Calculated properties

LaMg2SnGe in I4mm
functional: DFT-r2SCAN
nearest neighbours (Sn–Ge): 2.72 Å
nearest neighbours (Mg–Ge): 2.74 Å
nearest neighbours (La–Ge): 3.45 Å

tetragonal ZrNi15Sn4 in P4/mmm
functional: DFT-r2SCAN
shear modulus: 85.7 GPa
Young's modulus: 223 GPa
Poisson ratio: 0.30
density: 9.54 g/cm³
hydrostatic bulk modulus: 187 GPa
universal anisotropy index: 0.45

tetragonal LaFeIrGe2 in I-4m2
functional: DFT-r2SCAN
magnetic moment: 0.00 μB per atom

monoclinic Ca8Pd2Zn in Cm
functional: DFT-r2SCAN
resistivity times mean free path along worst axis: 33.8 ×10⁻¹⁶ Ω m²

tetragonal Sr2MgAg3In4 in P-4m2
functional: DFT-r2SCAN
formation energy: -0.34 eV per atom

Cs3NaCr2O8 in P-3m1
functional: DFT-HSE06
theoretical band gap: 4.49 eV

KFeSeS in C2
functional: r²SCAN+rVV10
volume: 25.6 Å³ per atom

YbPSe4 in P-1
functional: r²SCAN+rVV10
volume: 26.1 Å³ per atom

orthorhombic Mg6IrAu5 in Cmmm
functional: DFT-r2SCAN
shear modulus: 27.7 GPa
Young's modulus: 76.2 GPa
Poisson ratio: 0.37
density: 10.8 g/cm³
hydrostatic bulk modulus: 100 GPa
universal anisotropy index: 9.9

NaFeF3 in Cmcm
functional: r²SCAN+U
Neel temperature: 27 K
mean field temperature: 57 K
Curie Weiss temperature: -15 K
magnon bandwidth: 10 meV
fastest magnon speed: 2.6 km/s
slowest magnon speed: 0.24 km/s
experiment: Néel temperature = 48 K; NaFeF3 (Pnma): Curie-Weiss temperature = -124 K (from the magnetic susceptibility, on a powder)

orthorhombic BaAl2Se4 in Cccm
functional: r²SCAN+rVV10
mean Bader basin volume (Ba): 27.9 Å³
mean Bader basin volume (Al): 6.0 Å³
mean Bader basin volume (Se): 39.0 Å³

orthorhombic BiRhO3 in Pnma
functional: DFT-r2SCAN
bulk modulus: 194 GPa

HfTiMo4 in F-43m
functional: DFT-r2SCAN
bulk modulus: 204 GPa

monoclinic Y6Ge2TeSe3 in C2/m
functional: r²SCAN+rVV10
resistivity times mean free path along worst axis: 34.8 ×10⁻¹⁶ Ω m²

tetragonal Sc2HfZn3 in P4/mmm
functional: DFT-r2SCAN
site moments (Sc): 0.09 μB
site moments (Hf): 0.12 μB

CoGe4 in P3121
functional: DFT-r2SCAN
electrons per atom (filled shells, Co 3d): 8.0
band centre from the Fermi level (filled shells, Co 3d): -2.13 eV
electrons per atom (filled shells, Ge 4s): 1.5
band centre from the Fermi level (filled shells, Ge 4s): -8.35 eV
electrons per atom (filled shells, Ge 4p): 2.6
band centre from the Fermi level (filled shells, Ge 4p): -4.19 eV

tetragonal AgCu2SbTe4 in I-42m
functional: r²SCAN+rVV10
bulk modulus: 53 GPa

C22H10Cl2F2O4 in P21/c
functional: r²SCAN+rVV10
mean Bader charge (C): 0.25 e
mean Bader charge (H): 0.10 e
mean Bader charge (O): -1.15 e
mean Bader charge (Cl): -0.26 e
mean Bader charge (F): -0.69 e

C4H10CaN2O10 in C2/c
functional: r²SCAN+SOC
r2SCAN gap with the coupling: 3.97 eV

Ti2NiB2 in P4/mbm
functional: DFT-r2SCAN
nearest neighbours (B–B): 1.83 Å
nearest neighbours (Ni–B): 2.20 Å
nearest neighbours (Ti–B): 2.35 Å

rhombohedral PdPt4Te8 in R-3m
functional: r²SCAN+rVV10
states at the Fermi level: 0.39 per eV per atom

NaPb2GaO6 in R3
functional: DFT-r2SCAN
formation energy: -1.38 eV per atom

tetragonal SrPd2GaGe in P4/nmm
functional: DFT-r2SCAN
reflectance (450 nm): 51 %
reflectance (550 nm): 70 %
reflectance (633 nm): 70 %
reflectance (650 nm): 70 %

BaMg3In3 in Pmmn
functional: DFT-r2SCAN
plasma frequency: 3.04 eV
rms Fermi velocity: 5.29 ×10⁵ m/s
resistivity times mean free path: 30.4 ×10⁻¹⁶ Ω m²
lowest plasma frequency: 2.28 eV
highest plasma frequency: 3.77 eV
resistivity times mean free path along best axis: 20.9 ×10⁻¹⁶ Ω m²

orthorhombic SrPd in Cmcm
functional: DFT-r2SCAN
reflectance (450 nm): 43 %
reflectance (550 nm): 44 %
reflectance (633 nm): 46 %
reflectance (650 nm): 47 %

Hf2Ru5GeB2 in P4/mbm, 99Ru Mössbauer spectrum
functional: DFT-r2SCAN
mean isomer shift against Ru metal: -0.28 mm/s

monoclinic AgC2O2 in P21/c
functional: r²SCAN+rVV10
electron mass (at 24° from [101]): 0.50 m_e
electron mass (at 34° from [10−1]): 0.61 m_e
electron mass (along b): 0.69 m_e

wadeite (K2ZrSi3O9)
functional: DFT-r2SCAN
mean Bader basin volume (K): 20.8 Å³
mean Bader basin volume (Zr): 9.9 Å³
mean Bader basin volume (Si): 2.8 Å³
mean Bader basin volume (O): 17.0 Å³

monoclinic Cu2AuCl6 in C2/c
functional: r²SCAN+U+rVV10
field gradient Vzz (Cu): 3.99 ×10²¹ V/m²
field gradient's asymmetry (Cu): 0.71
quadrupole coupling size (Cu): 21.2 MHz
highest NQR line (Cu): 11.5 MHz

tetragonal Nb5VPt2 in P-4m2
functional: DFT-r2SCAN
bulk modulus: 210 GPa

orthorhombic MgHf5Ru6 in Immm
functional: DFT-r2SCAN
electrons per atom (filled shells, Hf 5d): 2.9
band centre from the Fermi level (filled shells, Hf 5d): -2.55 eV
electrons per atom (filled shells, Ru 4d): 7.5
band centre from the Fermi level (filled shells, Ru 4d): -2.19 eV

rhombohedral Hf3V8In in R3m
functional: DFT-r2SCAN
states at the Fermi level per eV per atom of its element (Hf 5d): 0.82
states at the Fermi level per eV per atom of its element (V 3d): 0.91
states at the Fermi level per eV per atom of its element (In 5s): 0.017
states at the Fermi level per eV per atom of its element (In 5p): 0.17